First-principles data

compound & space group & experiment & functional & formation enthalpy [eV per atom] \\
\hline
SrAl2Si2 & P-3m1 & - & DFT-r2SCAN & -0.36 \\
rhombohedral Bi1 K5 O4 W1 & R-3m, no. 166 & - & DFT-r2SCAN & -1.68 \\
rhombohedral Pt1 Te1 & R-3m, no. 166 & - & optB86b-vdW & -0.31 \\
trigonal C2H5O2N & P3_2, no. 145 & formation enthalpy -528.6 kJ/mol (298.15 K, Active Thermochemical Tables evaluation) & vdW-DF2 & -0.55 \\
hexagonal Be2 Ge1 Si1 Zr2 & P-6m2, no. 187 & - & r2SCAN+rVV10 & -0.77 \\
orthorhombic Ag1 Cs2 Rb1 Te2 & Cmcm, no. 63 & - & DFT-r2SCAN & -0.96 \\
triclinic K1 N2 Na1 O4 & P-1, no. 2 & - & DFT-PBEsol & -0.96 \\
cubic La3 Zn1 & Pm-3m, no. 221 & - & DFT-r2SCAN & -0.08 \\